SnSeS (Pnma) by HSE06 hybrid DFT => calculated band gap 0.87 eV [lab value: SnSeS (alloy, P-3m1): band gap 1.59 eV (nanostructure, diffuse reflectance)]
triclinic Na2Ir(OH)6 (P-1) by r²SCAN+rVV10 => shear modulus 23 GPa, Young's modulus 58 GPa
trigonal Ba6PdCu (P-31c), (0001) surface by r2SCAN meta-GGA => surface energy 0.41 J/m²
monoclinic BaLaBiZnO6 (Pc), (011) surface by r2SCAN meta-GGA => surface energy 0.95 J/m²
monoclinic Cr4Sb2O9 (C2/c) by r²SCAN+U => mean surface energy of the equilibrium shape 0.90 J/m², share of the equilibrium shape on its main form of face 52 %, flatness of the equilibrium shape 2.2, elongation of the equilibrium shape 1.01, formation energy of a 5 nm particle -1.944 eV per atom
monoclinic Ti9N7 (C2/m) by r2SCAN meta-GGA => shear modulus 139 GPa, Young's modulus 350 GPa
CuZnScO3 (R3m) by HSE06 hybrid DFT => energy of formation -2.20 eV per atom
orthorhombic TlNb13O33 (Pmmm) by r2SCAN meta-GGA => share of the equilibrium shape on its main form of face 80 %, flatness of the equilibrium shape 7.86
BaBi2Ru8O24 (R-3) by r²SCAN+rVV10 => energy of formation -1.27 eV per atom
ZrWMo (Imma), (301) surface by DFT (PBEsol) => work function 3.85 eV
Li7Ag2As3 (P63/m) by HSE06 hybrid DFT => calculated band gap 0.28 eV
orthorhombic ZnBeTe2 (Pna2_1), (010) surface by the study of adsorption in HSE06 (starting from r²SCAN's structures) => adsorption energy of CO by HSE06 -0.60 eV